Computed values

* orthorhombic Tc2Si (space group Pnma, no. 62), spin-orbit: if heavy: isotropic Eliashberg theory in r²SCAN superconducting temperature by isotropic Eliashberg theory 7.3 K
* trigonal Sc2Hf3N4 (space group P-3m1, no. 164): isotropic Eliashberg theory in r²SCAN superconducting temperature by isotropic Eliashberg theory 1.1 K
* pyrite-type CuS2: isotropic Eliashberg theory in PBEsol superconducting temperature by isotropic Eliashberg theory 1.2 K; vs observed: superconducting temperature = 1.5 K (by resistivity and heat capacity, on a single crystal)
* tetragonal Mg2TiIn4 (space group I4/mmm, no. 139): isotropic Eliashberg theory in r²SCAN superconducting temperature by isotropic Eliashberg theory 0.0 K